Compound, Space group, System, Method, Remark, Result, experimental value
Fe2SbO5, "I41/amd, No. 141", -, SCAN, -, largest spin moment on one atom 3.914 μB, -
KCo3Sn3, "Pmmn, No. 59", -, PBE, -, largest spin moment on one atom 1.370 μB, -
Rb2K2Mn2O5, "P21/c, No. 14", -, PBE+U, -, largest spin moment on one atom 3.980 μB, -
MnNiTi2O6, R3, -, PBE, not the ground state, largest spin moment on one atom 4.194 μB, -
CsMnCl3, R3m, -, r2SCAN, -, largest spin moment on one atom 4.378 μB, -
LFP, "I-4, No. 82", "AFM, alternating (001) planes", PBEsol, -, largest spin moment on one atom 3.456 μB; energy relative to the ferromagnetic start -11.33 meV per Fe atom, "LiFePO4 (olivine, Pnma): ordered moment 3.93 μB (single crystal, for Fe, 10 K, single-crystal neutron diffraction)"
"chromium(II,III) fluoride", "C2/c, No. 15", -, PBE, -, largest spin moment on one atom 2.973 μB, "ordered moment 3.59 μB (for Cr, 2 K, neutron powder diffraction)"
KFeSe2, "C2/c, No. 15", "(001)-plane biaxial strain: +2%, cell clamped out of plane", PBEsol, -, "largest spin moment on one atom 2.670 μB; energy relative to the unstrained cell 2.654 meV/atom; mean in-plane stress, positive in tension 0.777 GPa", "unstrained KFeSe2 (C2/c): ordered moment 3 μB (powder, for Fe, neutron diffraction)"
chromium germanium telluride, -, isolated sheet, RPBE, -, largest spin moment on one atom 2.821 μB, -
Be15V6Ni8, "Fm-3m, No. 225", -, PBE, -, largest spin moment on one atom 0.000 μB, -
Zn2NiO3, P-3m1, -, optB88-vdW, -, largest spin moment on one atom 1.520 μB, -
Ag3NiB3O7, "P-1, No. 2", -, PBE+U, -, largest spin moment on one atom 1.800 μB, -
bismuth chromite, "R32, No. 155", under uniaxial strain of -3% in the [0001] direction, PBEsol, -, "largest spin moment on one atom 2.359 μB; energy relative to the unstrained cell 2.112 meV/atom; uniaxial stress, positive in tension -1.718 GPa", "unstrained BiCrO3 (monoclinic distorted perovskite, C2/c): ordered moment 2.55 μB (powder, for Cr, neutron diffraction)"
Mn2AsCl, "P4mm, No. 99", "(001)-plane biaxial strain: +2.4%, cell clamped out of plane", LDA, -, largest spin moment on one atom 3.385 μB, -
Cu2CdSnO4, "P-3m1, No. 164", under biaxial strain of -0.75% in the (0001) plane, HSE06, -, largest spin moment on one atom 0.214 μB, -
La2FeAlO6, "Fm-3m, No. 225", -, r2SCAN, -, largest spin moment on one atom 3.903 μB, -
vanadium monoselenide, "Cmcm, No. 63", under 8 GPa, PBE, -, largest spin moment on one atom 1.877 μB, -
Cr2CoB2, "Pnma, No. 62", -, PBE, -, largest spin moment on one atom 0.000 μB, -
Bi6Fe2Ti3O18, "Cm, No. 8", -, r2SCAN, -, largest spin moment on one atom 4.130 μB, -
Mn6InZnN2, "P4/mmm, No. 123", constrained to the Mn6AgZnN2 lattice, LDA, doubtful, largest spin moment on one atom 1.083 μB, "unstrained Mn6InZnN2 (alloy, Pm-3m): ordered moment 2.49 μB (for Mn, 10 K, neutron powder diffraction)"
V5Bi3O14, Cm, -, r2SCAN, -, largest spin moment on one atom 1.350 μB, -
Ca2CrP2O9, "P21/m, No. 11", -, r2SCAN, -, largest spin moment on one atom 2.170 μB, -
Na2CoSnO4, C2/m, -, r2SCAN+rVV10, -, largest spin moment on one atom 2.568 μB, -
chromium nitride, "I4/mmm, No. 139", under uniaxial strain of +2% in the [001] direction, revPBE, -, largest spin moment on one atom 2.170 μB, "unstrained CrN (phase not stated): ordered moment 2.36 μB (for Cr, 4.2 K, low-temperature distorted phase, neutron diffraction)"